## Li4OI2, sheet
HSE results
electron affinity χ: 1.3 eV

## In3PSb2 (P3m1)
GGA-PBEsol results
DOS within ~0.2 eV of EF: 0.056 states/eV per atom

## Li2TaNbO6 (P4/mmm)
PBE0@PBE results
calculated bandgap energy: 4.1 eV

## V6GeGa (Pm-3)
GGA-PBE results
DOS within ~0.2 eV of EF: 1.550 states/eV per atom
electron spin polarization in an energy window around EF: -14.26 %
maximum site-projected spin moment: 0.224 μB

## NbMoN2 (P-6), -1.5% uniaxial strain along [11-20]
GGA-PBEsol results
cell length c: 5.750 Å
density ρ: 8.301 g/cm^3
average nearest-neighbour interatomic distance: 2.035 Å
minimum distance from Nb to its nearest neighbors: 2.004 Å
maximum first-shell bond length around niobium: 2.152 Å
avg. transverse strain εT: 0.555 %

## Ba2AlTaO6 (P4/mmm), -1% equibiaxial strain in (001)
GGA-PBEsol results
remark: doubtful
hole effective mass (harmonic mean over directions): 1.408 m0

## CuAu-ordered Ga2PAs (P-4m2), same cell size and shape as Al2PAs
HSE06@PBE results
calculated bandgap energy: 1.8 eV
measured: unstrained Ga2PAs (alloy, F-43m): band gap = 2.0 eV (300 K)

## Zn5SSe3Te (Imm2)
RPBE results
atomic volume: 26 Å^3/atom